Calculated properties

Calculations on MnMgC2O6 (R-3) with PET-OMat-S (machine-learned potential) yield a volume per atom of 10 Å³ per atom.

With SevenNet-0+D3(BJ) (machine-learned potential), we obtain for BiSeCl (P21/m) a volume per atom of 29 Å³ per atom.

With DFT-HSE06, we obtain for Mg₄Sb₂O (I4/mmm, no. 139) a volume per atom of 19 Å³ per atom.

With DFT-r2SCAN, we obtain for SnS (I4/m) a volume per atom of 30 Å³ per atom. Experiment gives SnS (Pnma) a volume of 24.19 Å³/atom (diffraction).

Calculations on InAlB₂P₄ (Pmm2, no. 25) (at a pressure of 10 GPa) with PET-OMat-S (machine-learned potential) yield a volume per atom of 16 Å³ per atom.

Calculations on ZrNi₆Al (P4/mmm, no. 123) (at a pressure of 16 GPa) with EAM (force field) yield a volume per atom of 11 Å³ per atom.

With r2SCAN+D3(BJ), we obtain for K3Lu3SeS5 (P31m) a volume per atom of 25 Å³ per atom.

With DFT-r2SCAN, we obtain for CoNi₃In₄ (Im3̄m, no. 229) a volume per atom of 15 Å³ per atom.

With DFT-PBEsol, we obtain for Hf₂TaNb₃C₄ (C2, no. 5) a volume per atom of 14 Å³ per atom.

Calculations on Ba₃ZnN₂O (P4/mmm, no. 123) with DFT-r2SCAN yield a volume per atom of 22 Å³ per atom.

Calculations on NaGeH (P2₁/m, no. 11) with OFR2 yield a volume per atom of 17 Å³ per atom.

With SevenNet-0 (machine-learned potential), we obtain for Ba2V3O9 (P21) (+1% biaxial strain in the (001) plane) a volume per atom of 16 Å³ per atom. In experiments on unstrained Ba2V3O9 (P21), the volume is 14.70 Å³/atom (diffraction).

With rev-vdW-DF2, we obtain for TaNi6Cd (P4/mmm) a volume per atom of 12 Å³ per atom.

Calculations on Pb₂CdS₂Se (P3m1, no. 156) with DFT-r2SCAN yield a volume per atom of 25 Å³ per atom.

With DFT-HSE06, we obtain for InAl3As2Sb2 (R3m) a volume per atom of 27 Å³ per atom.

With r2SCAN+SOC, we obtain for NaCu₂ (Fd3̄m, no. 227) a volume per atom of 15 Å³ per atom.

Calculations on RhAl₆Ge₂ (P6̄2m, no. 189) with PET-OMAD-S (machine-learned potential) yield a volume per atom of 16 Å³ per atom.

With HISS, we obtain for MoSbAs (Cmc2₁, no. 36) a volume per atom of 19 Å³ per atom.

Calculations on Ta₂WB₄ (Immm, no. 71) with DFT-HSE06 yield a volume per atom of 10 Å³ per atom.

With DFT-r2SCAN, we obtain for Cd₃S₂Se (P4̄m2, no. 115) a volume per atom of 26 Å³ per atom.

With SCAN+rVV10, we obtain for Ga₃AlN₃P (P3m1, no. 156) a volume per atom of 13 Å³ per atom.

Calculations on LaRu₂As₂ (I4/mmm, no. 139) with DFT-PBEsol yield a volume per atom of 18 Å³ per atom.

Calculations on MgCd₇SSe₇ (P3m1, no. 156) (biaxially strained by -0.5% in the (0001) plane) with PET-OMAD-S+D3(BJ) (machine-learned potential) yield a volume per atom of 26 Å³ per atom.

With AM05, we obtain for RhPt₃ (Pmmm, no. 47) a volume per atom of 15 Å³ per atom.